Calculations on CrSeTe (#156) with rev-vdW-DF2 yield a volume of 22.6 Å³ per atom.
Calculations on In4PAs3 (#25) with DFT-PBE yield a volume of 28.8 Å³ per atom.
Calculations on Li2TaNbO6 (C2) with DFT-r2SCAN yield a volume of 11.9 Å³ per atom.
Calculations on Ag2CoSn (#216) with DFT-PBEsol yield a volume of 16.0 Å³ per atom.
With SevenNet-l3i5 (machine-learned potential), we obtain for WMoGeSi3 (#38) a volume of 14.1 Å³ per atom.
Calculations on MnBi2Te4 (#166) with PET-OMat-S+D3(BJ) (machine-learned potential) yield a volume of 30.7 Å³ per atom. Measurements on it find a volume of 31.69 Å³/atom (diffraction).
Calculations on beta-manganese pyrovanadate with MACE-MPA-0 (machine-learned potential) yield a volume of 13.5 Å³ per atom. When Mn2V2O7 (C2/m) is measured, the volume is 12.85 Å³/atom (diffraction).
With DFT-PBE, we obtain for Ga2Al3Sb5 (#8) a volume of 30.2 Å³ per atom.